At the DFT (PBE) level, NbNiSi4 (F222) (under an applied pressure of 6 GPa) shows a density of states within about 0.2 eV of the Fermi level of 0.682 states/eV per atom.
According to WC, N3VZr2 (I4/mmm) has a magnetic moment of 0.23 μB per atom.
According to r2SCAN+D4, BaBiFS2 (P4/nmm) has a hole mass (harmonic mean over directions) of 0.647 m_e.
At the SevenNet-0 (machine-learned potential) level, Ge4O16Si2SnZr (Cm) (uniaxial [001] strain of -0.8%) shows an energy relative to the unstrained cell of 0.543 meV/atom and a uniaxial stress, positive in tension of -2.176 GPa.
In the lab, unstrained LaGa2 (P6/mmm) shows a volume of 23.79 Å³/atom (diffraction). At the DFT (r2SCAN) level, LaGa2 (P6/mmm) (+1.5% biaxial strain in the (0001) plane) shows a volume of 24.5 Å³ per atom.
According to PBE+D3(BJ), AlAs2B3N6 (P3m1) (under an applied pressure of 2 GPa) has a lattice constant a of 2.660 Å, a lattice constant c of 20.30 Å, a density of 3.915 g/cm³, a mean distance to the nearest neighbour of 1.715 Å, a shortest distance from As to its first shell of neighbours of 1.860 Å and a longest distance from As to its first shell of neighbours of 2.010 Å.
At the DFT (LDA) level, SSe3W2 (Cm) (+3% (100) biaxial strain) shows a calculated smallest direct gap of 1.360 eV.
According to DFT (PBEsol), delta′-NbN (P63/mmc) (+0.8% biaxial strain in the (0001) plane) has a density of states within about 0.2 eV of the Fermi level of 0.210 states/eV per atom, a mean Fermi velocity of 4.824 10⁵ m/s, an energy relative to the unstrained cell of 3.149 meV/atom and a mean in-plane stress, positive in tension of 5.824 GPa.
At the GW (G₀W₀@PBEsol) level, HfO3Sn (R-3) shows a calculated smallest direct gap of 4.599 eV.
Measurements on NbO2 (I41/a) find a volume of 11.59 Å³/atom (diffraction). At the SevenNet-l3i5 (machine-learned potential) level, niobium dioxide (I41/amd) shows a volume of 12.5 Å³ per atom.
According to PBE+U, CoF4Pb (I4/mcm) has a formation energy of -2.47 eV per atom.
At the PET-OMat-S (machine-learned potential) level, GeSc2Se2Te2 (I-4m2) (-1% (001) biaxial strain) shows an energy relative to the unstrained cell of 2.349 meV/atom and a mean in-plane stress, positive in tension of -1.463 GPa.
In experiments on SnO2 (Pa-3), the bulk modulus is 252 GPa (powder, multi-anvil X-ray diffraction). According to DFT (PBEsol), pyrite-type tin dioxide has a bulk modulus of 212 GPa.
Measurements on Si3N4 (P63/m) find an electronic permittivity of 4. According to DFT (PBEsol), β-Si3N4 (P63/m) has a mean electronic relative permittivity of 4.329.
According to MACE-MPA-0 (machine-learned potential), MgO2Zn (Ima2) (uniaxial [010] strain of +1.5%) has an energy relative to the unstrained cell of 1.024 meV/atom and a uniaxial stress, positive in tension of 1.763 GPa.
At the DFT (PBEsol) level, ClCs2F (P4/mbm) shows a density of 4.326 g/cm³, a mean distance to the nearest neighbour of 3.005 Å, a lattice constant a of 7.934 Å, a lattice constant c of 3.906 Å and a mean distance from the Cl site to its 14 nearest neighbours of 3.690 Å.
According to DFT (PBE), CrB-type GeY (Cmcm) (remark: doubtful) has a mean Fermi velocity of 4.696 10⁵ m/s.
At the DFT (PBEsol) level, GePd4Si3 (Pm) (+3.6% (001) biaxial strain) shows a lattice constant a of 5.846 Å, a lattice constant b of 3.561 Å, a lattice constant c of 5.919 Å, a density of 7.849 g/cm³, a mean distance to the nearest neighbour of 2.463 Å and a shortest distance from Ge to its first shell of neighbours of 2.523 Å.
At the PBE+D3 level, CuAlAsI (R3m) shows a formation energy of -0.05 eV per atom.
According to DFT (PBE), AuBiLi2 (F-43m) (under an applied pressure of 5 GPa) has a density of states within about 0.2 eV of the Fermi level of 0.112 states/eV per atom.
At the DFT (PBEsol) level, AlB2-type YB2 (P6/mmm) shows an elastic constant C13 of 87.19 GPa, an elastic constant C33 of 349.3 GPa, an elastic constant C44 of 172.5 GPa, a Drude plasma energy (mean over directions) of 5.282 eV, a Drude plasma energy (in the basal plane) of 5.498 eV and a Drude plasma energy (along c) of 4.822 eV.
At the revPBE level, silicon ditelluride (I-42d) shows a calculated band gap of 1.30 eV.
At the vdW-DF-cx level, AlCu4Ni2Pt (R-3m) (under an applied pressure of 6 GPa) shows a density of states within about 0.2 eV of the Fermi level of 0.493 states/eV per atom.
At the DFT (LDA) level, C2NP (P2221) shows a density of states within about 0.2 eV of the Fermi level of 0.065 states/eV per atom.
As measured, CoFe (phase not stated) has a saturation moment per atom of 2.4 μB (293 K). According to DFT (LDA), CoFe (C2/m) has a magnetic moment of 2.24 μB per atom.
As measured, BaTiO3 (Pm-3m) has a bulk modulus of 200 GPa (cubic perovskite). At the revTPSS level, cubic perovskite barium titanate shows a bulk modulus of 174 GPa.
In the lab, Pd (Fm-3m) shows a shear modulus of 50 GPa, a Young's modulus of 115 GPa (fcc, 293 K, static), a C11 of 234.1 GPa (0 K, adiabatic), a C12 of 176.1 GPa (0 K, adiabatic), a C44 of 71.6 GPa (single crystal, 298 K) and a Poisson's ratio of 0.39 (fcc, 298 K, annealed). According to CHGNet 0.3.0 (machine-learned potential), Pd (Fm-3m) has a shear modulus (Hill average) of 30.66 GPa, a Young's modulus (Hill average) of 86.48 GPa, an elastic constant C11 of 183.1 GPa, an elastic constant C12 of 150.3 GPa, an elastic constant C44 of 46.64 GPa and a Poisson's ratio (Hill average) of 0.411.
According to DFT (PBE), Al2O6ScY (P-3m1) has a hole mass (harmonic mean over directions) of 1.198 m_e, a shear modulus (Hill average) of 90.82 GPa, a Young's modulus (Hill average) of 233.6 GPa, an elastic constant C11 of 274.2 GPa and an elastic constant C12 of 122.0 GPa.
At the PET-OMAD-S+D3(BJ) (machine-learned potential) level, HfS8Sn2Zr (P3m1) (-0.8% (0001) biaxial strain) shows a volume of 20.7 Å³ per atom.
According to DFT (PBE), BiCa2O6Ta (P21/c) (under an applied pressure of 4 GPa) has a volume of 13.9 Å³ per atom.
At the HSE06+D3(BJ) level, MoOS (P4/nmm) shows a calculated band gap of 0.00 eV.
At the CHGNet 0.3.0 (machine-learned potential) level, Cl6CsGeNa (F-43m) (+0.8% (110) biaxial strain) shows a volume of 31.5 Å³ per atom.